Within DFT-HSE06, LiAlSi in F-43m (at 5 GPa) is found to have a theoretical minimum vertical band gap of 2.345 eV. Within DFT-r2SCAN, Ta3Sb in Pm-3n is found to have a mean atomic volume of 18 Å³/atom. Experimentally, it has a volume of 18.24 Å³/atom (diffraction).